Computed values

Task: estimate the CHGNet 0.3.0 (machine-learned potential) result for orthorhombic AlMnF₅ (Immm, orthorhombic) (+2.4% (100) biaxial strain).
Answer: lowest optical phonon at the zone centre (negative if imaginary) 61.94 cm⁻¹

Task: estimate the HISS result for rhombohedral TlScK₂I₆ (R3, rhombohedral).
Answer: computed smallest direct gap 3.813 eV

Task: estimate the DFT (PBEsol) result for trigonal CuSrLiF₆ (P312, trigonal) (remark: doubtful).
Answer: mean electron effective mass 4.14 m_e

Q: What does vdW-DF-cx give for tetragonal Nb₂ZrHfSi₂ (I4mm, tetragonal) (remark: doubtful: it includes the strain energy of another functional's geometry)?
A: The formation energy is -0.8 eV/atom.

Q: What does r2SCAN meta-GGA give for cubic Hf₃N₄ (I4̄3d, cubic)?
A: The computed band gap is 1.4 eV.
In the lab, Hf3N4 (I-43d) shows a band gap of 2.05 eV (soft X-ray absorption and emission spectroscopy).

Task: estimate the r2SCAN meta-GGA result for orthorhombic W₂NbC₂N (Amm2, orthorhombic).
Answer: lattice constant a 2.846 Å, lattice constant b 8.795 Å, lattice constant c 5.078 Å, density 13.03 g/cm³ and mean distance to the nearest neighbour 2.201 Å

Task: estimate the r2SCAN meta-GGA result for monoclinic Nb₄AsP₃ (C2, monoclinic).
Answer: density of states within about 0.4 eV of the Fermi level 0.231 states/eV per atom and energy of mixing from NbAs and NbP in the I41md structure 10.99 meV/atom

Q: What does r2SCAN meta-GGA give for CrCu3 (Pm-3m) (remark: not the ground state)?
A: The density of states within about 0.2 eV of the Fermi level is 0.414 states/eV per atom, the mean Fermi velocity is 5.407 10⁵ m/s, the spin polarisation near the Fermi level is -16.74 % and the largest spin moment on one atom is 3.649 μB.

Task: estimate the PET-OMAD-S (machine-learned potential) result for tetragonal AlCu₂Ni (P4/mmm, tetragonal).
Answer: bulk modulus 154 GPa

Q: What does HSE06 hybrid DFT give for tetragonal Pd₂InAu (P4/mmm, tetragonal)?
A: The formation energy is -0.5 eV/atom.

Q: What does MS0 give for trigonal HfSi₂C₃ (P3m1, trigonal)?
A: The volume is 12 Å³/atom.

Q: What does rVV10 give for monoclinic GaTaSeCl₄ (C2, monoclinic) ([100] axis strained uniaxially by -2%) (remark: without LO-TO splitting)?
A: The highest zone-center phonon frequency is 347 cm-1.

Q: What does DFT (PBEsol) give for WRuCu2 (I4/mmm)?
A: The bulk modulus is 251 GPa.

Q: What does MACE-MPA-0+D3(BJ) (machine-learned potential) give for rhombohedral FeKO₃ (R3, rhombohedral)?
A: The lowest optical phonon at the zone centre (negative if imaginary) is 118.3 cm⁻¹.

Task: estimate the DFT-LDA result for Ca3ZnN2O (P4/mmm).
Answer: elastic Debye temperature 567.4 K

Task: estimate the HSE12s result for tetragonal CrWN (P4/nmm, tetragonal).
Answer: volume 10 Å³/atom